Ti2NbC2 in C2/c, (10-1) surface; DFT (r2SCAN); work function φ 3.84 eV
Fe3Co3Ni2 in P4mm, start: PBEsol; G0W0@PBEsol; electron lifetime at 2 eV (G0W0 on PBEsol) 3.2 fs; electron inelastic mean free path at 2 eV (G0W0 on top of PBEsol) 2.1 nm; G0W0/PBEsol hot-hole lifetime at 2 eV 3.1 fs; hole IMFP at 2 eV from PBEsol-based G0W0 0.5 nm; electron inelastic mean free path at 5 eV (G0W0 on top of PBEsol) 1.4 nm; majority/minority spin ratio of the hot-electron mean free path at 2 eV from one-shot GW on top of PBEsol 15.0
BeZn$_{3}$Al$_{4}$Sb$_{4}$Te$_{4}$ in #6, wavelength: 248; HSE06 with independent particles; optical absorption coefficient at 248 nm (HSE06 bands) 153.65 per μm; HSE06 high-frequency dielectric constant in the independent-particle approximation 8.15
Li2MgNbO2F3 in Imm2; DFT (r2SCAN); calculated energy gap 1.98 eV
SrNd3Te4 in R-3m; DFT (r2SCAN); compression modulus 54 GPa
Ag2TaNbO6 in R3; r²SCAN with independent particles and HSE06's gap, where absorption reaches 1 per μm (remark: by direct transitions alone, 0.08 eV above the indirect gap); photon energy at α = 1 × 10⁴ cm⁻¹ 3.67 eV
Ba4Ta6O19 in I23; r²SCAN, at 300 K with vibrations; V(300 K) from r2SCAN with phonon contributions 15.51 Å3/atom
Zn$_{7}$CoTe$_{8}$ in #115; r²SCAN+rVV10; phonon mean free path at which the normalized cumulative κ$_{L}$ reaches 0.5 (BTE with r2SCAN, T = 300 K) 551.1 nm; fractional four-phonon contribution to the inverse lifetime of heat-carrying phonons at 300 K from Boltzmann transport theory at the r2SCAN level 20.9 %; lattice thermal conductivity relative to bulk for a grain size of 50 nm at 300 K (dispersion-corrected r2SCAN) 23 %
TiWN2 in P63/mmc, (10-11) surface; DFT (PBEsol); work function φ 3.17 eV
SrNb2O6 in P21/c, (012) surface; DFT (r2SCAN); ionization energy 6.07 eV
corundum-type Mg$_{4}$Ta$_{2}$O$_{9}$ in #165; DFT (r2SCAN); volume 10.7 Å3/atom [lab value: volume 10.82 Å³/atom (diffraction)]
SOF2 in Pca21, (011) surface; r²SCAN+rVV10 (remark: may be polar); γ$_{surf}$ 0.24 J/m^2
SrCa$_{3}$Sb$_{4}$S$_{8}$F$_{4}$ in #1; DFT (r2SCAN); high-frequency dielectric constant ε$_{∞}$ (r2SCAN) 7.10
Li3Au5S4 in R-3m; HSEsol; total magnetic moment per atom 0.00 μ_B/atom
W$_{3}$B$_{2}$ in #65; DFT (PBEsol); calculated energy gap 0.00 eV
GdCuO2 in Pnma; DFT (r2SCAN); maximum atomic magnetic moment μ$_{max}$ 6.85 μB; magnetic polarization J 0.00 T; magnetic energy difference ΔE = E$_{other}$ − E$_{FM}$ (lowest-energy other order) -3 meV per magnetic atom
SrCaPbSe3 in I4mm, temperature: 300; r²SCAN+rVV10; phonon thermal conductivity along the c axis at 300 K from r2SCAN Boltzmann transport calculations 1.90 W/m·K
CsNaFe$_{2}$Si$_{2}$O$_{8}$ in #4; r²SCAN+U+rVV10; modulus of elasticity in shear 24 GPa; Young's modulus of elasticity 58 GPa
CoIrSb$_{6}$ in #12, temperature: 300, grain: 50; Boltzmann equation in PET-MAD, on a structure that the potential relaxed and DFT didn't; wave-like tunneling fraction of κ$_{L}$ at 300 K from the Boltzmann transport equation with a machine learning potential 0.53 %; proportion of heat-carrying phonon scattering due to 4-phonon interactions at 300 K (Peierls-Boltzmann equation, machine-learning force field) 2.7 %; mean free path above which phonons carry half of the heat at 300 K (Boltzmann transport, machine-learned potential) 262.9 nm; κ$_{L}$ along a at 300 K (MLIP, BTE) 13.01 W/m·K; MLIP-BTE κ$_{l}$ ∥ b at 300 K 12.66 W/m·K; c-axis κ$_{lat}$ at 300 K from Boltzmann transport with a machine-learned force field 13.40 W/m·K
WReB in #127; DFT (r2SCAN); volumetric mass density 17.79 g/cm^3; formation energy ΔE$_{cp}$ relative to the most competing phases 43 meV atom⁻¹; E$_{coh}$ 7.43 eV atom⁻¹; D(E$_{F}$) 0.46 per eV per atom
purple gold (AuAl$_{2}$); r²SCAN, for the best-conducting or the mean polarisation; lowest plasmon energy for the most conductive or the average polarisation 2.23 eV
BiSiBO$_{5}$ in #144; DFT (r2SCAN); E$_{form}$ -2.35 eV atom⁻¹
2H-molybdenum diselenide, temperature: 300, mass of: Se, mass: 32.1; Boltzmann equation in r²SCAN+D4, with Se's mass set to 32.1; average lattice thermal conductivity at 300 K (BTE, r2SCAN) with the atomic mass of one element changed 59.21 W/m·K; lattice thermal conductivity along the most conductive direction at 300 K (BTE, r2SCAN, atomic mass of one element changed) 87.43 W/m·K; r2SCAN BTE phonon thermal conductivity κ$_{ph}$ in the direction of poorest heat conduction at 300 K, with one element assigned a different mass 2.79 W/m·K; κ$_{lat}$ anisotropy ratio (max/min) at 300 K from the r2SCAN phonon BTE with mass substitution on a single element 31.38; isotopically pure average lattice thermal conductivity at 300 K (r2SCAN, BTE, one element's mass changed) 73.16 W/m·K; average frequency-normalised phonon broadening at 300 K from Boltzmann transport in r2SCAN with a modified mass for one element 0.22 %
Ga2SnTc in P42/mnm, no. 136; hybrid DFT (HSE06); calculated min. direct gap 0.96 eV